Calculated properties

tetragonal ScIrRhSi₂ in I4̄m2, #119 / DFT-PBEsol / bulk modulus K: 189 GPa
monoclinic Ag₂CdGeSeTe₃ in Cm, #8, +2% uniaxial strain along [100] / MACE-MPA-0 (machine-learned potential) / atomic volume: 32.1 Å³/atom
orthorhombic PdTe₂ in Pnnm, #58 / optPBE-vdW / atomic volume: 26.7 Å³/atom; vs experimental value: PdTe2 (P-3m1): volume 23.90 Å³/atom (113 K, diffraction)
monoclinic K₄H₂ClBr in P2/m, #10, at 6 GPa / DFT-PBEsol / ε(0): 4.9
orthorhombic Ba₄Pt₂ZnCuSb₄ in Imm2, #44 / DFT-r2SCAN / atomic volume: 30.1 Å³/atom
tetragonal NaCuC₂ in P4/mmm, #123, -1% biaxial strain in the (110) plane / r2SCANh / theoretical energy gap: 1.72 eV
Au4Si in Im-3m / HISS / density of electronic states g(E) within roughly 0.2 eV on either side of the Fermi level: 0.225 states/eV per atom
TiAu4 in I4/mmm / DFT-PBEsol (remark: without LO-TO splitting) / top zone-centre optical mode: 214 cm-1